DFT-HSE06 predicts that HfRhPb in Pnma has a formation energy of -0.47 eV per atom.
DFT (LDA) gives silicon(IV) selenide in P-3m1 (biaxial ε_∥ = +0.75%, (0001) plane) (remark: doubtful: the gap is so narrow that the bands may be inverted) a CBM effective mass of 0.28 m_0.
r²SCAN+D3(BJ) gives HfZrVTe6 in Cm (ferromagnetic (110) planes stacked antiferromagnetically) a cell volume per atom of 29.2 Å3/atom.
DFT-PBEsol predicts that Ca6AlSnO2 in Fm-3m (biaxial ε_∥ = +3%, (001) plane) has a cell volume per atom of 22.5 Å3/atom.
DFT-r2SCAN gives HgPb3S2SeTe in I4mm an electronic DOS in a window of about ±0.4 eV centered on the Fermi energy of 0.180 states/eV per atom.
DFT-HSE06 predicts that BaHOI in P63mc has a theoretical electronic band gap of 4.93 eV.
DFT-HSE06 gives Ti4Mo3 in Cm (-2% biaxial strain in the (010) plane) an electronic DOS in a window of about ±0.2 eV centered on the Fermi energy of 0.754 states/eV per atom, a ΔE vs. the undeformed cell of 12.75 meV/atom and a mean in-plane normal stress in the tension-positive convention of -6.427 GPa.
DFT-PBEsol gives CuIn2BiSe2 in I-4m2 an elastic constant C44 of 17.50 GPa, a Poisson's ratio (Voigt–Reuss–Hill average) of 0.364, a polycrystalline longitudinal sound velocity of 3.295 km/s, an aggregate shear-wave velocity V_S of 1.522 km/s and a Debye temperature (elastic) of 167.6 K.
DFT (LDA) gives tantalum disulphide in R-3m (pressure: 6 GPa) a power reflection coefficient at 589 nm of 36.72 %, a real refractive index (589 nm) of 1.603, an optical constant k at λ = 589 nm of 1.832, a real refractive index (193 nm) of 2.592 and an optical constant k at λ = 193 nm of 2.392.
PET-OMAD-S (machine-learned potential) predicts that orthorhombic chromium monoboride has a cell volume per atom of 8.1 Å3/atom. In the lab, CrB (Cmcm) shows a volume of 8.55 Å³/atom (diffraction).
DFT (LDA) predicts that Ti4MoRh3 in P4/mmm has an electronic DOS in a window of about ±0.2 eV centered on the Fermi energy of 0.902 states/eV per atom.
MACE-MPA-0 (machine-learned potential) gives LaBiFe2O6 in Pmn21 a cell volume per atom of 12.6 Å3/atom.
DFT-PBEsol predicts that WCo3 in P-6m2 has a formation energy of 0.22 eV per atom.
MS-PBEl gives Ni8As2P in C2/m an electronic DOS in a window of about ±0.4 eV centered on the Fermi energy of 0.559 states/eV per atom.
mBEEF predicts that Cd6ZrO8 in Fm-3m (pressure: 2 GPa) has a cell volume per atom of 14.0 Å3/atom.
rVV10 predicts that C8H8ClNO6 in P-1 (at 2 GPa) has a CBM effective mass of 2.22 m_0.
DFT-r2SCAN gives dhcp Co in P63/mmc (no spin) an electronic DOS in a window of about ±0.4 eV centered on the Fermi energy of 2.130 states/eV per atom.
DFT-r2SCAN gives WSiO4 in Pmm2 (Pmm2 site ordering, fraction of unlike pairs = 40%) a ρ of 7.789 g/cm3, an average distance from each atom to its closest neighbor of 1.830 Å, a cell parameter a of 6.475 Å, a cell length b of 6.672 Å and a unit-cell edge length c of 5.447 Å.
PBEsol+SOC predicts that MgFeSn in P4/nmm (spins up-up-down-down) (remark: doubtful) has a total energy with respect to the ferromagnetically initialised state of 33.19 meV per Fe atom.
PET-OMat-S (machine-learned potential) gives post-perovskite iron sesquioxide (biaxial ε_∥ = +1.2%, (010) plane) a cell volume per atom of 10.1 Å3/atom. When unstrained Fe2O3 (R-3c) is measured, the volume is 10.04 Å³/atom (diffraction).
PET-OMat-S (machine-learned potential) predicts that HfZr2N in Immm (biaxial ε_∥ = +0.75%, (001) plane) has a cell volume per atom of 18.3 Å3/atom.
DFT-HSE06 gives LiY2Cu2 in P4/mbm a cell volume per atom of 21.9 Å3/atom.
DFT-HSE06 gives Pd3Se4 in Fd-3m a formation energy of -0.35 eV per atom.
HISS predicts that WRuNi2Ge2 in P4mm has an electronic DOS in a window of about ±0.2 eV centered on the Fermi energy of 0.140 states/eV per atom, a spin polarization near the Fermi level of 28.48 % and a maximum local spin moment of 1.331 μ_B.